Computed values

With DFT (PBEsol), we obtain for orthorhombic TaBiBa2O6 (space group #25) (under uniaxial strain of -1% in the [010] direction) an average volume per atom of 17 Å3/atom.
With r²SCAN+D3(BJ), we obtain for CI4 (space group I-42m) an average volume per atom of 37 Å3/atom.
Calculations on Zn4Hg3Se3Te4 (space group R3m) (+1% biaxial strain in the (0001) plane) with SG4 yield an average volume per atom of 29 Å3/atom.
With hybrid DFT (HSE06), we obtain for antiperovskite Ca3SnO (space group Pm-3m) an average volume per atom of 23 Å3/atom. In the lab, Ca3SnO (Pm-3m) shows a volume of 22.59 Å³/atom (diffraction).